DFT results

| formula | space group | lab value | functional | remark | result |
|---|---|---|---|---|---|
| ordered In₀.₅Ga₀.₅Te | R3m | - | r²SCAN | - | total magnetic moment per atom 0.00 μ_B/atom |
| Sc2S3-type lutetium(III) selenide | - | - | r²SCAN | - | total magnetic moment per atom 0.00 μ_B/atom |
| calcium titanate | R3̄ | - | G₀W₀@r²SCAN, before the exciton | - | calculated QP gap Eg (G₀W₀, no e–h interaction) 5.97 eV |
| CsAgSi₂Te₄ | P2/m | - | r²SCAN+rVV10 | - | mean atomic volume 35.9 Å³/atom |
| YCuSe2 | P21/c | - | r²SCAN+rVV10 | - | total magnetic moment per atom 0.00 μ_B/atom |
| RbTiCl₃ | P6₃/mmc | - | r²SCAN | - | total magnetic moment per atom 0.00 μ_B/atom |
| Co2NbSn | Fm-3m | saturation moment per atom 0.13 μB (L2_1) | r²SCAN | - | total magnetic moment per atom 0.75 μ_B/atom |
| Hg₂HfF₆ | C2/c | - | r²SCAN+rVV10 | - | total magnetic moment per atom 0.00 μ_B/atom |
| ZnInGaSe4 | I-4 | - | HSE06 with spin-orbit coupling | - | calculated band gap Eg 2.05 eV |
| Rb₂AuSn | I4̄2m | - | r²SCAN | - | calculated band gap Eg 0.73 eV |
| potassium telluride | Fm3̄m | - | DD-RSH-CAM with spin-orbit coupling | - | calculated excess of the smallest direct bandgap over the fundamental bandgap at the DD-RSH-CAM level 0.04 eV |
| Cs6PtSeI2 | P4/nmm | - | r²SCAN+rVV10 | the crystal is unstable | ΔE for release of solid I 3.33 eV per I atom |
| cesium tetraiodoaluminate | I4̄2m | - | r²SCAN+rVV10 | - | mean atomic volume 50.0 Å³/atom |
| Sb₂OCl₈ | P1 | - | r²SCAN+D4 | - | crystallographic density Dx 3.02 g/cc; ΔE vs. competing phases 21 meV per atom |
| RbCuZnS₂ | I4̄m2 | - | HSE | - | calculated Eg^dir 2.57 eV |
| LuMn5Bi6 | P-3m1 | - | r²SCAN | - | mean atomic volume 28.2 Å³/atom |
| LiEuF3 | Pm-3m | - | r²SCAN | - | compression modulus 90 GPa |
| MnCr2O4 | Fd-3m | saturation moment per atom 0.176 μB | r²SCAN+U | - | total magnetic moment per atom 0.14 μ_B/atom |
| BiCdO2F | P-1 | - | r²SCAN | - | compression modulus 43 GPa |
| GdThO2N | P-3m1 | - | r²SCAN+rVV10 | - | highest magnetic moment on any atom 6.85 μB; magnetisation μ0M 0.00 T; magnetic energy difference ΔE = E_other − EFM (lowest-energy other order) -4 meV per magnetic atom |
| cubic lanthanum cobalt manganite | - | La2CoMnO6 (P21/c): saturation moment per atom 0.568 μB (powder, 5 K, vibrating-sample magnetometry at 5 T) | GGA-PBE | - | highest magnetic moment on any atom 2.52 μB; magnetisation μ0M 0.60 T |
| Ag₃SbS₄ | Cc | - | r²SCAN | - | total magnetic moment per atom 0.00 μ_B/atom |
| MnRhPdSb | F4̄3m | - | r²SCAN | - | compression modulus 154 GPa |
| FeO(SO₄) | C2/c | - | r²SCAN+U | - | formation energy -1.34 eV per atom |
| SnB₂O₃F₂ | P31m | - | GGA-PBE | - | crystallographic density Dx 4.19 g/cc; ΔE vs. competing phases -11 meV per atom; cohesive energy 5.76 eV per atom |
| Cs₂CaYBr₆ | P6̄m2 | - | r²SCAN+rVV10 | - | crystallographic density Dx 4.02 g/cc; ΔE vs. competing phases 58 meV per atom; cohesive energy 3.79 eV per atom |
| FeV₃S₆ | P6₃22 | - | r²SCAN | - | total magnetic moment per atom 0.00 μ_B/atom |
| Tl₂MgO₄ | P4₁22 | - | HSE | - | formation energy -1.21 eV per atom |
| CsBiTa₂O₇ | Amm2 | - | HSE | - | calculated Eg^dir 5.10 eV |
| CaMgSn | F-43m | - | r²SCAN | - | crystallographic density Dx 3.57 g/cc; ΔE vs. competing phases 285 meV per atom; cohesive energy 2.72 eV per atom; density of states at the Fermi level 0.08 per eV per atom |
| boron oxide-II | - | density 3.11 g/cm³ (B2O3-II); B2O3 (hexagonal, P3121): cohesive energy 6.4718 eV per atom (0 K) | GGA-PBE | - | crystallographic density Dx 3.01 g/cc; cohesive energy 6.71 eV per atom |
| Th₂N₂Se | P3̄m1 | density 9.43 g/cm³ (Ce2O2S type, X-ray density, X-ray diffraction) | HSE | - | calculated Eg^dir 2.47 eV; crystallographic density Dx 9.44 g/cc; ΔE vs. competing phases -312 meV per atom |